formula & space group & theory & remark & formation energy [eV/atom] & experimental value \\
\hline
Ge2 S3 Se1 & Pm, No. 6 & r2SCAN+rVV10 & - & -0.30 & - \\
Cd2 Si2 Y1 & I4/mmm, No. 139 & HSE06 hybrid DFT & doubtful: it includes the strain energy of another functional's geometry & -0.20 & - \\
Ba2 Ge1 N4 Si1 & I-4, No. 82 & DFT (PBEsol) & - & -0.90 & - \\
Lu4P3Sb & Cmmm & PET-OMat-S (machine-learned potential) & - & -1.39 & - \\
F1 Ru1 S1 & P3m1, No. 156 & r2SCAN meta-GGA & doubtful: it includes the strain energy of another functional's geometry & -0.99 & - \\
Ga2AlIn2Sb5 & R3m & SCAN+rVV10 & - & -0.13 & - \\
HfTiB4 & P6/mmm & PET-OMAD-S (machine-learned potential) & - & -1.08 & - \\
TiMoZn4 & F-43m & DFT (PBEsol) & - & -0.13 & - \\
Cd2 Hg2 Te7 Zn3 & R3m, No. 160 & DFT (PBEsol) & - & -0.30 & - \\
In1 Pb1 S3 & P-31m, No. 162 & SevenNet-l3i5 (machine-learned potential) & doubtful: it includes the strain energy of another functional's geometry & -0.23 & - \\
Hg1 S2 Sn1 & P4/mmm, No. 123 & vdW-DF2 & - & -0.27 & - \\
lithium hydrosulfide (LiHS) & Ama2, No. 40 & DFT (PBEsol) & - & -0.79 & LiHS (phase not stated): formation enthalpy -254.4 kJ/mol \\
Na1 Nb1 S2 & P-6m2, No. 187 & WC & doubtful: it includes the strain energy of another functional's geometry & -1.40 & - \\
Na3 S2 Se2 Ta1 & Fmm2, No. 42 & HSE06 hybrid DFT & - & -1.17 & - \\
As2 Ca1 Mg2 O8 & P-3, No. 147 & r2SCAN meta-GGA & - & -2.29 & - \\
C1 Ge1 Si1 Sn1 & P-4m2, No. 115 & DFT (PBEsol) & - & 0.50 & - \\
Ag1 Al4 Co1 Ni2 & P4/mmm, No. 123 & SevenNet-0 (machine-learned potential) & - & -0.48 & - \\
Ca3 Mg1 Se4 & Imm2, No. 44 & r2SCAN meta-GGA & - & -1.96 & - \\
Cd1 Li1 Rb1 S2 & P3m1, No. 156 & DFT (PBEsol) & - & -1.06 & - \\
Mo2AuC & R3m & r2SCAN meta-GGA & - & 0.01 & - \\
Li3PO4 & I-42m & DFT-LDA & - & -2.70 & Li3PO4 (Pmn21): formation enthalpy -2096 kJ/mol (powder, 298.15 K, evaluated thermochemical data) \\
N1 Pt6 Zn2 & Fm-3m, No. 225 & PET-OMat-S (machine-learned potential) & - & 0.01 & - \\
Cs1 K2 Nb1 O4 & I-4, No. 82 & DFT-LDA & doubtful: it includes the strain energy of another functional's geometry & -2.42 & - \\
Ca2 Ge1 Ru4 Si3 Sr2 & I4mm, No. 107 & optB88-vdW & doubtful: it includes the strain energy of another functional's geometry & -0.59 & - \\
K1 Na1 Rb2 Se2 & P4mm, No. 99 & DFT (PBEsol) & - & -0.90 & - \\
As1 B1 In3 Sb3 & R3m, No. 160 & HSE06 hybrid DFT & - & 0.09 & - \\
Cs2 O5 Se2 & P1, No. 1 & WC & doubtful: it includes the strain energy of another functional's geometry & -1.31 & - \\
Ag1 Li1 Na1 P1 & F-43m, No. 216 & PET-MAD-S 1.6 (machine-learned potential) & - & -0.37 & - \\
B1 Cu1 S1 Se1 & Cc, No. 9 & r2SCAN meta-GGA & - & -0.32 & - \\
N1 Zr4 & Cmmm, No. 65 & DFT-LDA & - & -0.87 & - \\
Ba2 S2 Se1 & Cmc21, No. 36 & DFT (PBEsol) & - & -1.66 & - \\
Ti2HfZn & I4/mmm & vdW-DF2 & - & -0.04 & - \\